First-principles data

- MgLa2Y in P4mm, -1.6% biaxial strain in the (001) plane: SCAN average DOS within approximately ±0.2 eV of the Fermi level 1.235 states/eV per atom, average electron speed at the Fermi level 2.971 10⁵ m/s, ΔE vs. the undeformed cell 1.451 meV per atom, mean biaxial stress (tension positive) -0.416 GPa
- Al1 Hf3 In2 in P4/mmm, tetragonal: HSEsol average DOS within approximately ±0.2 eV of the Fermi level 0.529 states/eV per atom
- Bi1 F6 K2 Rb1 in R3, rhombohedral, (11-20) in-plane biaxial strain of +3%, no out-of-plane cell relaxation: DD-RSH-CAM calculated lowest direct band-gap energy E$_{dir}$ 9.480 eV
- Ga1 Li1 O4 Zn2 in I-42m, tetragonal, lattice fixed to that of LiZn$_2$AlO$_4$: GW (G₀W₀@HSE06) calculated lowest direct band-gap energy E$_{dir}$ 4.530 eV
- Ca1 Co3 Ge1 Sn1 in P-6m2, hexagonal, lattice fixed to that of CaRh$_3$SnGe: hybrid DFT (HSE06) (remark: doubtful) spin polarisation in the vicinity of the Fermi level -30.16 %
- B2 C1 Se1 in I-42d, tetragonal, lattice fixed to that of B$_2$CS: GW (G₀W₀@HSE06) calculated lowest direct band-gap energy E$_{dir}$ 1.788 eV
- Cd4 Mg2 S1 Te5 in P3m1, trigonal: DFT (r2SCAN) volume 32.9 Å³/atom
- Sc2 Se1 Te1 in P-6m2, hexagonal: SCAN average DOS within approximately ±0.2 eV of the Fermi level 0.656 states/eV per atom, average electron speed at the Fermi level 2.949 10⁵ m/s, energy relative to the P63/mmc phase 65.63 meV per atom
- wurtzite InN: PBEsol+D3 volume 15.6 Å³/atom; vs lab value: volume 15.39 Å³/atom (diffraction)
- Al3 As2 N1 in P3m1, trigonal: DFT (LDA) softest optical mode frequency at q = 0 (negative if unstable) 62.56 cm^-1
- In1 Mg1 Pd1 Ru1 in F-43m, cubic: PET-OMat-S (machine-learned potential) formation energy -0.30 eV/atom
- As1 Ca1 K1 in P4/nmm, tetragonal: DFT (r2SCAN) volume 33.3 Å³/atom
- PbTiO3 in Pm-3m, on the lattice of PbWO3: hybrid DFT (HSE06) calculated lowest direct band-gap energy E$_{dir}$ 2.797 eV
- AlGa2P3Ge3S3 in P31m: PET-OMat-S+D3(BJ) (machine-learned potential) bulk elastic modulus 39 GPa
- Cd1 Pb2 S2 Se1 in P-3m1, trigonal: optB88-vdW formation energy -0.64 eV/atom
- Be2CdZnO4 in P3m1: GAM C13 89.76 GPa, C33 313.6 GPa, C44 34.01 GPa, ν$_H$ 0.362, longitudinal wave velocity of the polycrystalline aggregate 5.963 km s⁻¹, isotropic aggregate V$_S$ 2.772 km s⁻¹
- SnPd2Cu in Fm-3m: TPSS (remark: doubtful: it includes the strain energy of another functional's geometry) formation energy -0.43 eV/atom
- Al1 Ir1 Mg1 Ti1 in F-43m, cubic: PET-MAD-S 1.6 (machine-learned potential) volume 15.2 Å³/atom
- K2O in Pnma: PET-MAD-S 1.6 (machine-learned potential) softest optical mode frequency at q = 0 (negative if unstable) 68.34 cm^-1, mean κ$_{lat}$ (T = 300 K) 1.141 W/(m K), mean κ$_{lat}$ of the monoisotopic crystal at T = 300 K 1.141 W/(m K)
- Mg1 Te1 in Fm-3m, cubic, (111) biaxial strain, ε = +3%: M06-SX calculated lowest direct band-gap energy E$_{dir}$ 2.720 eV; vs lab value: unstrained Mg1 Te1 (F-43m): band gap 3.67 eV (2 K)
- Mo1 Ta5 in P4/mmm, tetragonal: DFT (r2SCAN) volume 17.6 Å³/atom
- As1 Cu1 Pd1 Se1 in P4/nmm, tetragonal: MACE-MPA-0 (machine-learned potential) softest optical mode frequency at q = 0 (negative if unstable) -47.83 cm^-1
- Al3 As4 Ga2 In1 Sb2 in Cm, monoclinic, -1.5% strain applied along the [100] axis: DFT (PBEsol) volume 25.4 Å³/atom
- chalcopyrite MgSiP$_2$, +2% strain applied along the [110] axis: DFT (PBEsol) (remark: doubtful) static relative permittivity 11.7